Computed values

compound	symmetry	case	theory	remark	result	expt.
tetragonal Bi4Au2Ba	#136	-	r2SCAN+rVV10	-	bulk modulus 59 GPa	-
TiGeO3	R-3	-	r2SCAN+U+rVV10	-	exfoliation energy 15.8 meV/Å²; exfoliation energy without the dispersion term 2.88 meV/Å²	-
ferroelectric TaLiO3	#161	point defect Ge_{Ta}	r2SCAN, against HSE06's band edges	-	defect's donor level, below the conduction-band bottom 4.25 eV; defect's acceptor level, above the valence-band top 1.13 eV; defect's deepest level, from the nearer band edge 1.13 eV	-
triclinic CrY11F36	#1	-	r2SCAN	-	shear modulus 45 GPa; Young's modulus 120 GPa	-
PdP4F12	I-43m	interstitial H	the study of a defect (r2SCAN+rVV10, against HSE06's band edges)	-	defect's formation energy in mid-gap, under the growth that favours it 2.14 eV	-
monoclinic AuBi15Ge16Te48	#5	-	r2SCAN+rVV10	-	volume 33.9 Å³ per atom	-
monoclinic Ge23O48As	#5	-	r2SCANh	-	volume 13.6 Å³ per atom	-
monoclinic W2O11P2	#11	-	r2SCAN	-	density 5.21 g/cm³; energy above competing phases 5 meV/atom; cohesive energy 5.90 eV/atom	-
triclinic CrBi14O24	#1	point defect V_{O}^{0}	r2SCAN	-	change of the net moment by a vacancy 0.00 μB	-
K2UTeO7	P21/c	-	r2SCAN+rVV10	-	density 5.47 g/cm³; energy above competing phases -52 meV/atom; cohesive energy 5.07 eV/atom	-
tetragonal InIrLu2	#123	(110)-oriented surface	r2SCAN	-	surface energy 1.12 J/m²	-
monoclinic TiNaRbO3	#15	-	HSE06	-	calculated least direct gap 5.44 eV; calculated band gap with spin-orbit coupling 5.38 eV; density 3.77 g/cm³; energy above competing phases -12 meV/atom	-
tetragonal CoFe4SiB2	#140	transition: Curie	r2SCAN	-	energy of disordered spins above the order 125 meV per spin; share of their size that disordered spins keep 91 %; change of pressure as the spins disorder -0.2 GPa	-
orthorhombic TiAlFeO5	#36	(110)-oriented surface	r2SCAN+U	with the H2O split	adsorption energy of H2O on a metal or metalloid ion -1.28 eV; adsorption energy of CO on a metal or metalloid ion less that of H2O 0.77 eV	-
tetragonal Ag3RhMg4	#123	compare: elements	LDA	-	calculated band gap in LDA 0.00 eV	-
monoclinic Zn12W11O48S	#5	-	r2SCANh	-	formation energy -2.06 eV per atom	-
monoclinic IrCoCa2O6	#14	-	r2SCAN	-	mass that the first step gives off as O2 1.2 %	-
zinc-blende CdTe	F-43m	-	the study of doping limits (r2SCAN+rVV10, against HSE06's band edges)	-	p-type doping limit above the valence-band top -0.25 eV; n-type doping limit below the conduction-band bottom -0.28 eV	-
tetragonal AlNaTe2	#122	-	r2SCAN+rVV10	-	formation energy -0.80 eV per atom	-
cubic Al2CuRh	#225	-	r2SCAN	-	formation energy -0.67 eV per atom	-
orthorhombic GaGd3O	#62	-	r2SCAN	-	largest atomic moment 7.12 μB; magnetisation 2.45 T; size of the spin polarisation at Fermi level 100 %; lead of parallel spins over the best other order 73 meV per magnetic atom	-
GaP	-	-	G0W0 with spin-orbit coupling	-	calculated band gap 2.39 eV	band gap 2.2 eV (surface-barrier photoresponse)
Ca3Al2O6	R3	-	r2SCAN+rVV10	-	volume 13.6 Å³ per atom	Ca3Al2O6 (Pm-3m): volume 13.43 Å³/atom (diffraction)
chalcopyrite SnCdP2	-	(110)-oriented surface	r2SCAN+rVV10	about 0.5 eV less on a face of like energy	semilocal electron affinity 4.54 eV; semilocal ionisation energy 5.36 eV	SnCdP2 (chalcopyrite, I-42d): electron affinity 4.41 eV
tetragonal ScCuBa2O4	#123	-	HSE06	-	formation energy -2.65 eV per atom	-
rhombohedral Sc4SeS2	#166	(10-17)-oriented surface	the study of a molecule's splitting in DFT (r2SCAN, on a path from the gas that only a learned potential relaxed)	on (10−17)	barrier to splitting gaseous H2 in r2SCAN 0 eV	-
V40C16S	P1	no spin	r2SCAN	-	volume 10.6 Å³ per atom	-
Cs8K8Pb15OsCl48	P1	-	r2SCAN	-	formation energy -1.69 eV per atom	-
orthorhombic In2BaTe2S2	#66	-	r2SCAN+rVV10	-	bulk modulus 29 GPa	-
tetragonal Ni2Ta3	#139	-	derived from r2SCAN, and from the RPA on the lowest face (on RPBE's orbitals, with r2SCAN's relaxation)	-	ratio of shear modulus times atomic spacing to surface energy by the RPA 5.85	-
monoclinic RbCu2(SO4)2(OH)·H2O	#8	-	HSE06	-	calculated band gap 4.13 eV	-
monoclinic AgTe2	#12	-	r2SCAN+rVV10	-	density 7.38 g/cm³; energy above competing phases 46 meV/atom; cohesive energy 2.72 eV/atom; states at Fermi level 0.44 per eV per atom	-